C3H8BrNPd (P21/c): theory against experiment

Volume: expt.: 11.09 Å³/atom (120 K, diffraction) | calculated: r²SCAN+rVV10 10.62 Å³/atom